Calculated properties

DFT (PBE) run on trigonal Cd₃Mg₃SSe₅ (P3m1, no. 156), Cl substituting for Se (site 2 of 5), sublattice concentration 1/20 finished: unit-cell edge length a = 4.300 angstrom, lattice constant c = 20.94 angstrom, average distance from the dopant site to its 4 nearest neighbors = 2.818 angstrom, ΔV/V (per-atom volumes) = 0.888 %
DFT (PBE) run on trigonal SnGe₄C (P3m1, no. 156) finished: unit-cell edge length a = 3.922 angstrom, lattice constant c = 9.859 angstrom
PBE+D3(BJ) run on W4SSe7 (Pm), Bi substituting for Se (site 6 of 7), 7.14% Bi finished: unit-cell edge length a = 5.665 angstrom, unit-cell edge length b = 3.270 angstrom, lattice constant c = 12.95 angstrom, average distance from the dopant site to its 3 nearest neighbors = 2.871 angstrom, ΔV/V (per-atom volumes) = 2.107 %
DFT (PBEsol) run on rhombohedral LaAgO₂ (R3̄m, no. 166) finished: unit-cell edge length a = 3.799 angstrom, lattice constant c = 18.23 angstrom, D_calc = 6.093 g/cc, mean nearest-neighbour (NN) spacing = 2.120 angstrom, closest atom–atom distance = 2.021 angstrom
DFT (PBEsol) run on CdHgTe2 (R3m) finished: unit-cell edge length a = 4.604 angstrom, lattice constant c = 22.50 angstrom
r2SCAN meta-GGA run on L21 LaAg₂In finished: unit-cell edge length a = 7.200 angstrom, D_calc = 8.355 g/cc, mean nearest-neighbour (NN) spacing = 3.118 angstrom, average distance from In to its 8 nearest neighbors = 3.118 angstrom [experimental value: a = 7.156 Å (diffraction)]
DFT (PBEsol) run on hexagonal HgS (P6₃mc, no. 186), F substituting for S (site 1 of 3), sublattice concentration 1/18 finished: unit-cell edge length a = 4.187 angstrom, lattice constant c = 20.33 angstrom, average distance from the dopant site to its 4 nearest neighbors = 2.881 angstrom, ΔV/V (per-atom volumes) = 1.129 %
DFT (PBEsol) run on Al2Cu (Immm), B substituting for Al, 1 in 18 finished: unit-cell edge length a = 2.822 angstrom, unit-cell edge length b = 3.719 angstrom, lattice constant c = 8.095 angstrom, average distance from the dopant site to its 12 nearest neighbors = 2.741 angstrom, ΔV/V (per-atom volumes) = -0.985 %
DFT (PBEsol) run on orthorhombic Ta₂O₅ (Cmmm, no. 65), Ge substituting for Ta, doped at 1 in 12, biaxially strained by +0.8% in the (001) plane finished: unit-cell edge length a = 3.870 angstrom, unit-cell edge length b = 13.11 angstrom, lattice constant c = 3.832 angstrom, average distance from the dopant site to its 6 nearest neighbors = 1.945 angstrom, ΔV/V (per-atom volumes) = -0.647 %
DFT (PBE) run on MnFeNi2 (P4/mmm) (remark: doubtful) finished: unit-cell edge length a = 3.575 angstrom, lattice constant c = 3.573 angstrom
DFT-LDA run on trigonal Te (P3₁21, no. 152) finished: unit-cell edge length a = 4.280 angstrom, lattice constant c = 5.943 angstrom, D_calc = 6.742 g/cc, mean nearest-neighbour (NN) spacing = 2.911 angstrom, closest atom–atom distance = 2.911 angstrom [experimental value: a = 4.457, c = 5.927 Å (hexagonal), density = 6.24 g/cm³ (hexagonal-rhombohedral, metallic)]
DFT (PBE) run on 6H-SiC (P63mc), P substituting for Si (site 3 of 3), 16.7% P finished: unit-cell edge length a = 3.099 angstrom, lattice constant c = 14.99 angstrom, average distance from the dopant site to its 4 nearest neighbors = 1.855 angstrom, ΔV/V (per-atom volumes) = -1.053 %
DFT-LDA run on rhombohedral Au₅Sn (R32, no. 155), In substituting for Sn, sublattice concentration 1/4 finished: unit-cell edge length a = 5.008 angstrom, lattice constant c = 14.43 angstrom, average distance from the dopant site to its 12 nearest neighbors = 2.902 angstrom, ΔV/V (per-atom volumes) = -0.414 %
DFT (PBE) run on orthorhombic Hf₃TiO₈ (Fmm2, no. 42), Bi substituting for Hf (8-fold site), sublattice concentration 1/6 finished: unit-cell edge length a = 7.299 angstrom, unit-cell edge length b = 7.107 angstrom, lattice constant c = 10.71 angstrom, average distance from the dopant site to its 8 nearest neighbors = 2.349 angstrom, ΔV/V (per-atom volumes) = 3.888 %
r2SCAN meta-GGA run on KO3Br (R3m), Ba substituting for K, 14.3% Ba finished: unit-cell edge length a = 5.966 angstrom, lattice constant c = 7.973 angstrom, average distance from the dopant site to its 9 nearest neighbors = 2.899 angstrom, ΔV/V (per-atom volumes) = -2.421 %
PBE+D3(BJ) run on monoclinic Sb₄Te₅Se (Pm, no. 6) finished: unit-cell edge length a = 7.335 angstrom, unit-cell edge length b = 4.236 angstrom, lattice constant c = 10.14 angstrom, conventional unit cell angle β = 103.9 deg
r2SCAN meta-GGA run on monoclinic Si₃CGe₂ (Cm, no. 8), As substituting for C (site 2 of 2), sublattice concentration 1/6 finished: unit-cell edge length a = 13.71 angstrom, unit-cell edge length b = 3.708 angstrom, lattice constant c = 8.660 angstrom, average distance from the dopant site to its 4 nearest neighbors = 2.411 angstrom, ΔV/V (per-atom volumes) = 4.047 %
rev-vdW-DF2 run on MoSeTe (P-6m2), Sb substituting for Mo (next to 6 Se), 1 in 8 finished: unit-cell edge length a = 3.517 angstrom, lattice constant c = 13.29 angstrom, average distance from the dopant site to its 6 nearest neighbors = 2.734 angstrom, ΔV/V (per-atom volumes) = 3.974 %
DFT (PBEsol) run on majindeite (Mg₂Mo₃O₈), N substituting for O (next to 1 Mg and 3 Mo), sublattice concentration 1/16 (remark: doubtful: the cell's symmetry or starting geometry may have kept it from a lower structure) finished: unit-cell edge length a = 5.779 angstrom, lattice constant c = 10.29 angstrom, average distance from the dopant site to its 4 nearest neighbors = 2.011 angstrom, ΔV/V (per-atom volumes) = 0.848 %
DFT (PBEsol) run on orthorhombic Sr₃HfTi₂O₉ (Cmmm, no. 65), Ni substituting for Ti, sublattice concentration 1/4 finished: unit-cell edge length a = 5.550 angstrom, unit-cell edge length b = 16.65 angstrom, lattice constant c = 3.969 angstrom, average distance from the dopant site to its 6 nearest neighbors = 1.901 angstrom, ΔV/V (per-atom volumes) = -2.048 %
DFT (PBEsol) run on CsCl-type CoSi finished: unit-cell edge length a = 2.753 angstrom, D_calc = 6.927 g/cc, mean nearest-neighbour (NN) spacing = 2.384 angstrom, average distance from Si to its 8 nearest neighbors = 2.384 angstrom [experimental value: CoSi (cubic, P213): density = 6.65 g/cm³]
DFT (PBEsol) run on rhombohedral GaAl₃N₂As₂ (R3m, no. 160), S substituting for N (next to 3 Al and 1 Ga), sublattice concentration 1/8 finished: unit-cell edge length a = 3.595 angstrom, lattice constant c = 35.85 angstrom, average distance from the dopant site to its 4 nearest neighbors = 2.440 angstrom, ΔV/V (per-atom volumes) = 5.464 %
DFT (PBE) run on rutile RuO₂ finished: unit-cell edge length a = 4.524 angstrom, lattice constant c = 3.122 angstrom, D_calc = 6.918 g/cc, mean nearest-neighbour (NN) spacing = 1.955 angstrom, average distance from Ru to its 6 nearest neighbors = 1.982 angstrom [experimental value: a = 4.51, c = 3.11 Å (tetragonal), density = 6.97 g/cm³ (tetragonal, relative density)]
DFT (PBE) run on monoclinic WMo₂Ni₂ (C2/m, no. 12) finished: unit-cell edge length a = 8.804 angstrom, unit-cell edge length b = 2.633 angstrom, lattice constant c = 6.675 angstrom, D_calc = 11.77 g/cc, mean nearest-neighbour (NN) spacing = 2.604 angstrom, conventional unit cell angle β = 115.9 deg
DFT (PBEsol) run on rhombohedral GeSn₃ (R3m, no. 160) finished: unit-cell edge length a = 4.480 angstrom, lattice constant c = 21.95 angstrom, D_calc = 5.599 g/cc, mean nearest-neighbour (NN) spacing = 2.698 angstrom, average distance from Sn to its 4 nearest neighbors = 2.763 angstrom
DFT (PBE) run on tetragonal CeRuPO (P4/nmm, no. 129) finished: unit-cell edge length a = 4.016 angstrom, lattice constant c = 8.024 angstrom, D_calc = 7.396 g/cc, mean nearest-neighbour (NN) spacing = 2.336 angstrom, closest atom–atom distance = 2.327 angstrom [experimental value: a = 4.027 Å (tetragonal ZrCuSiAs type, powder XRD)]
DFT (PBEsol) run on hexagonal Ti₃Co₃GeSi₂ (P6̄, no. 174), Sb substituting for Si (next to 3 Co and 6 Ti), sublattice concentration 1/6 finished: unit-cell edge length a = 6.086 angstrom, lattice constant c = 3.684 angstrom, average distance from the dopant site to its 9 nearest neighbors = 2.628 angstrom, ΔV/V (per-atom volumes) = 2.730 %
DFT-LDA run on tetragonal Cs₂RbTaO₈ (I4̄2m, no. 121), As substituting for O (7-fold site), sublattice concentration 1/16 finished: unit-cell edge length a = 7.326 angstrom, lattice constant c = 7.897 angstrom, average distance from the dopant site to its nearest neighbor = 1.835 angstrom, ΔV/V (per-atom volumes) = 5.856 %
DFT (PBE) run on tetragonal Ba₂ZrSnO₆ (P4/mmm, no. 123), Sb substituting for Sn, sublattice concentration 1/4 finished: unit-cell edge length a = 4.220 angstrom, lattice constant c = 8.400 angstrom, average distance from the dopant site to its 6 nearest neighbors = 2.080 angstrom, ΔV/V (per-atom volumes) = 1.001 %
r2SCAN meta-GGA run on monoclinic GeSi₇ (Cm, no. 8), Al substituting for Si (site 4 of 7), doped with 3.57% aluminum finished: unit-cell edge length a = 12.87 angstrom, unit-cell edge length b = 3.875 angstrom, lattice constant c = 6.717 angstrom, average distance from the dopant site to its 4 nearest neighbors = 2.436 angstrom, ΔV/V (per-atom volumes) = 0.848 %
DFT (PBEsol) run on Sr2ZrTiO6 (I4/m) finished: unit-cell edge length a = 5.610 angstrom, lattice constant c = 8.077 angstrom, D_calc = 5.361 g/cc, mean nearest-neighbour (NN) spacing = 2.096 angstrom, closest atom–atom distance = 1.958 angstrom
DFT-LDA run on Li7TaO6 (R3), Ni substituting for Li (site 3 of 3), 7.14% Ni finished: unit-cell edge length a = 5.457 angstrom, lattice constant c = 14.43 angstrom, average distance from the dopant site to its 3 nearest neighbors = 2.090 angstrom, ΔV/V (per-atom volumes) = 1.113 %